AgInSe3Zn (space group No. 8); r2SCAN+rVV10; bulk modulus 58 GPa
FeCo4Al (space group C2/m); DFT-r2SCAN; bulk modulus 180 GPa
Ba2Li2O3 (space group No. 139); DFT-r2SCAN; bulk modulus 40 GPa
ThSe2 (space group P-62m); DFT-r2SCAN; bulk modulus 91 GPa
HgI2SeZn (space group No. 8); DFT-r2SCAN; bulk modulus 18 GPa
BeCl4Li2 (space group No. 70); DFT-r2SCAN; bulk modulus 16 GPa
CoFe3N4 (space group No. 215); DFT-r2SCAN; bulk modulus 158 GPa
Cr5Sn (space group No. 164); DFT-PBEsol; bulk modulus 182 GPa
BaO3Tc (space group No. 221); DFT-r2SCAN; bulk modulus 179 GPa
BeNa2S2 (space group No. 72); r2SCAN+rVV10; bulk modulus 43 GPa
AlB2HO5 (space group No. 14); DFT-r2SCAN; bulk modulus 187 GPa
C2Ca-III (space group No. 12); DFT-r2SCAN; bulk modulus 59 GPa [expt.: C2Ca (C2Ca-I, tetragonal, I4/mmm): bulk modulus = 62 GPa (powder, in situ high-pressure XRD)]